Computed values

When Rb₂HfCl₂I₄ in C2/m, No. 12 is calculated with PBEsol (remark: without LO-TO splitting), the highest phonon wavenumber at q = 0 (without LO–TO splitting) is 290 cm^-1. We ran r2SCAN on ordered In₀.₄Al₀.₆As₀.₄Sb₀.₆ in Imm2, No. 44 (remark: without LO-TO splitting) and found that its highest phonon wavenumber at q = 0 (without LO–TO splitting) is 343 cm^-1. When YNi₃Cu₂ in P6/mmm, No. 191 ((0001) biaxial strain, ε = -0.75%) is calculated with HSE06 (remark: without LO-TO splitting), the highest phonon wavenumber at q = 0 (without LO–TO splitting) is 301 cm^-1. When Al₄Sb₃Se in Pmm2, No. 25 is calculated with SevenNet-l3i5 (machine-learned potential) (remark: without LO-TO splitting), the highest phonon wavenumber at q = 0 (without LO–TO splitting) is 238 cm^-1. We ran PBEsol on ScGaO₃ in C2/m, No. 12 (remark: without LO-TO splitting) and found that its highest phonon wavenumber at q = 0 (without LO–TO splitting) is 684 cm^-1. We ran PBEsol on Cd₂Zn₃Al in R-3m, No. 166 (remark: without LO-TO splitting) and found that its highest phonon wavenumber at q = 0 (without LO–TO splitting) is 294 cm^-1. When Hg8SSe7 in P3m1 is calculated with PET-OMAD-S (machine-learned potential) (remark: without LO-TO splitting), the highest phonon wavenumber at q = 0 (without LO–TO splitting) is 245 cm^-1. When In7P2As2Sb3 in R3m (-2.4% uniaxial strain along [0001]) is calculated with PBEsol (remark: without LO-TO splitting), the highest phonon wavenumber at q = 0 (without LO–TO splitting) is 302 cm^-1. When ZrMo₃Ge₂ in I4mm, No. 107 is calculated with PBEsol (remark: without LO-TO splitting), the highest phonon wavenumber at q = 0 (without LO–TO splitting) is 277 cm^-1. We ran PBEsol on full-Heusler MnRh₂Sb in Fm-3m, No. 225 (remark: without LO-TO splitting) and found that its highest phonon wavenumber at q = 0 (without LO–TO splitting) is 205 cm^-1. When ZrSi₂ in Cmcm, No. 63 (at 6 GPa) is calculated with PET-OMat-S (machine-learned potential) (remark: without LO-TO splitting), the highest phonon wavenumber at q = 0 (without LO–TO splitting) is 446 cm^-1. We ran PBEsol on Cu2ZnSnSe3Te in Cm (+2.4% biaxial strain in the (001) plane) (remark: without LO-TO splitting) and found that its highest phonon wavenumber at q = 0 (without LO–TO splitting) is 209 cm^-1. When half-Heusler HfCoBi in F-43m, No. 216 is calculated with LDA (remark: without LO-TO splitting), the highest phonon wavenumber at q = 0 (without LO–TO splitting) is 227 cm^-1. When LuCoZn in Imma, No. 74 is calculated with r2SCAN (remark: without LO-TO splitting), the highest phonon wavenumber at q = 0 (without LO–TO splitting) is 277 cm^-1. We ran r2SCAN on WTiSi₃C₅ in P3m1, No. 156 (uniaxial strain ε = -2.4% along [11-20]) (remark: without LO-TO splitting) and found that its highest phonon wavenumber at q = 0 (without LO–TO splitting) is 838 cm^-1. When Co₃Ni in Pm-3m, No. 221 (at 3 GPa) is calculated with PET-OMat-S (machine-learned potential) (remark: without LO-TO splitting), the highest phonon wavenumber at q = 0 (without LO–TO splitting) is 262 cm^-1. When CaNi₄AsP₂ in P4/mmm, No. 123 is calculated with PBEsol (remark: without LO-TO splitting), the highest phonon wavenumber at q = 0 (without LO–TO splitting) is 368 cm^-1. We ran r2SCAN on kotulskite (PdTe) in P6₃/mmc, No. 194 (uniaxial strain ε = +1.2% along [1-100]) (remark: without LO-TO splitting) and found that its highest phonon wavenumber at q = 0 (without LO–TO splitting) is 168 cm^-1. When LaYBi₂ in R-3m, No. 166 ((10-10) biaxial strain, ε∥ = +1%, ε⊥ = 0) is calculated with MACE-MPA-0 (machine-learned potential) (remark: without LO-TO splitting), the highest phonon wavenumber at q = 0 (without LO–TO splitting) is 151 cm^-1. We ran HSE06 on Be2Pb2P3Sb in C2 (remark: without LO-TO splitting) and found that its highest phonon wavenumber at q = 0 (without LO–TO splitting) is 569 cm^-1. When AgInCl3Br in P1 is calculated with SevenNet-0+D3(BJ) (machine-learned potential) (remark: without LO-TO splitting), the highest phonon wavenumber at q = 0 (without LO–TO splitting) is 292 cm^-1. When CuAgGe₂N₂O₂ in Pm, No. 6 is calculated with MACE-MPA-0 (machine-learned potential) (remark: without LO-TO splitting), the highest phonon wavenumber at q = 0 (without LO–TO splitting) is 766 cm^-1. We ran rVV10 on TaMo₂S₂Se₄ in P3m1, No. 156 (remark: without LO-TO splitting) and found that its highest phonon wavenumber at q = 0 (without LO–TO splitting) is 356 cm^-1. In experiments on CdS (F-43m), the highest zone-centre phonon is 246 cm⁻¹ (film, 4.1 nm, 100 K, in situ resonant Raman). When rock-salt CdS in Fm-3m (-1% biaxial strain in the (110) plane) is calculated with HISS (remark: without LO-TO splitting), the highest phonon wavenumber at q = 0 (without LO–TO splitting) is 150 cm^-1.